Simulation summary

[Stillinger-Weber (force field)] tetragonal mercury(II) telluride (P42/mnm) (remark: without LO-TO splitting): highest-frequency Γ mode without LO–TO splitting = 203 cm⁻¹; vs observed: HgTe (zinc blende, F-43m): highest zone-centre phonon 116 cm⁻¹ (film, 1.5 K, resonant Raman scattering)